PET-MAD-S 1.6+D3(BJ) (machine-learned potential) predicts that C20H20S2 (P-1) has a volume of 9.5 Å³/atom. Experiment gives it a volume of 10.03 Å³/atom (300 K, diffraction). r2SCAN gives Ba3HfMn2O9 (P-3m1, No. 164) (shear strain of +1.5% between the [0001] and [11-20] directions) (remark: doubtful) a hole mass (harmonic mean over directions) of 1.366 m_e. PBEsol predicts that Ni2CoAl4 (P4/mmm) has a calculated band gap of 0.00 eV. rigid-ion Morse (force field) predicts that monoclinic ZrO2 (P21/c) (-3% uniaxial strain along [001]) has a volume of 11.6 Å³/atom. In experiments on unstrained ZrO2 (P21/c), the volume is 11.72 Å³/atom (diffraction). r2SCAN predicts that Ba3Sr3Zn2CdGa3 (Imm2, No. 44) has a density of states within about 0.4 eV of the Fermi level of 0.702 states/eV per atom. MS2 gives Li3BiTe4 (I4/mmm, No. 139) a density of states within about 0.2 eV of the Fermi level of 0.875 states/eV per atom. SevenNet-l3i5 (machine-learned potential) gives Cu2AsCl (P3m1, No. 156) (under 4.5 GPa pressure) a volume of 16.8 Å³/atom. HSE06 predicts that V5Se2S2 (C2/m, No. 12) (biaxial ε_∥ = +1.2%, (001) plane) has a volume of 14.7 Å³/atom. PET-OMat-S (machine-learned potential) gives MnZrO3 (R3c, No. 161) a bulk modulus of 160 GPa. PBEsol predicts that Ti6Ga2C (Fm-3m, No. 225) has a net magnetic moment of 0.21 μB/atom. r2SCAN predicts that Ir3Co (I4/mmm, No. 139) (+2% [001] uniaxial strain) (remark: doubtful) has an orbital moment of the most magnetic element of 0.042 μB, an energy relative to the unstrained cell of 8.595 meV/atom and a uniaxial stress, positive in tension of 6.102 GPa. HSE06 gives KIrS2 (P-3m1, No. 164) a volume of 20.2 Å³/atom. HSE06 predicts that TiInF6 (R-3m, No. 166) has a volume of 12.7 Å³/atom. WC gives a nanosheet of SnMgSSe (in-plane ε_xx = ε_yy = +0.75%) (remark: doubtful) an ionization energy of 5.76 eV. LAK predicts that Mn3Pt (Pm-3n) has a volume of 16.0 Å³/atom. In experiments on Mn3Pt (Pm-3m), the volume is 14.08 Å³/atom (diffraction). HSEsol gives La4RhAg3 (Pmm2, No. 25) a calculated band gap of 0.00 eV. r2SCAN-L gives Hf2Te3SeCl4 (Cm, No. 8) a hole mass (harmonic mean over directions) of 0.875 m_e. r2SCAN predicts that PSe2 (R-3m) has a calculated band gap of 0.00 eV. PBEsol gives aluminum arsenate (AlAsO4) (C222_1, No. 20) a lowest optical phonon at the zone centre (negative if imaginary) of 52.00 cm⁻¹, a mean electronic relative permittivity of 2.542 and a long-wavelength refractive index (mean over directions) of 1.595. Experiment gives AlAsO4 (trigonal, P3121) a refractive index of 1.596 (at 589.6 nm). MACE-MPA-0 (machine-learned potential) gives PbTiH4 (R-3m, No. 166) a formation energy of 0.05 eV/atom. SevenNet-0 (machine-learned potential) predicts that Au2NiSn (R3m, No. 160) (remark: without LO-TO splitting) has a highest zone-center phonon frequency of 182 cm-1. HSE06 gives BaAg2GeSSe3 (Cm, No. 8) (-1.5% [100] uniaxial strain) a calculated smallest direct gap of 1.645 eV, an energy relative to the unstrained cell of 0.422 meV/atom and a uniaxial stress, positive in tension of -0.370 GPa. CHGNet 0.3.0 (machine-learned potential) predicts that Hf6IrGa2 (P-62m, No. 189) (under 8 GPa pressure) has a volume of 18.8 Å³/atom. r2SCAN+SOC gives Ta4AlSn (I422, No. 97) a density of states within about 0.2 eV of the Fermi level of 0.635 states/eV per atom.